DFT results

compound, space group, case, experimental value, theory, remark, result
fcc Ti(111) surface, -, 9.5 Å film, "Ti (hcp, P63/mmc): work function 4.33 eV", PBE, -, work function 4.51 eV
SnPtSe4, "C2/m, #12", "2D form, 1 layer", -, PET-OMAD-S (machine-learned potential), doubtful: it includes the strain energy of another functional's geometry, enthalpy of formation -0.37 eV/atom
Ru2O3, "C2/c, #15", -, -, r2SCAN, -, enthalpy of formation -0.95 eV/atom
TaMoS2Se2, "P3m1, #156", "neutral S antisite on the Mo site (S_Mo), under -1.5% of biaxial strain in the (0001) plane, 24-atom cell", -, PBE+D3(BJ), -, mean outward relaxation of the nearest neighbours around the defect 0.080 angstrom; largest displacement of a host atom 0.124 angstrom
NiAs-type CrSb, P63/mmc, "(10-10) surface, 13.5 Å film", -, AM05, -, DOS near EF (about ±0.2 eV) 0.549 states/eV per atom; spin polarization near the Fermi level 30.31 %; largest atomic spin magnetic moment 3.136 Bohr magnetons
BaTeO3(001) surface, "P21/m, #11", 20.3 Å film, "bulk BaTeO3 (P21/m): smallest direct gap 3.8 eV (powder, diffuse reflectance)", LDA, -, calculated lowest direct band-gap energy E_dir 2.796 eV
Na6MgO4, "P63mc, #186", "Cl on the O site (Cl_O) (6-fold site), 1 in 16", -, HSE06, doubtful, net spin magnetisation per cell 0.500 Bohr magnetons; largest atomic spin magnetic moment 0.010 Bohr magnetons
Mo4S3Te5, Pm, -, -, LDA, doubtful: it includes the strain energy of another functional's geometry, enthalpy of formation -0.47 eV/atom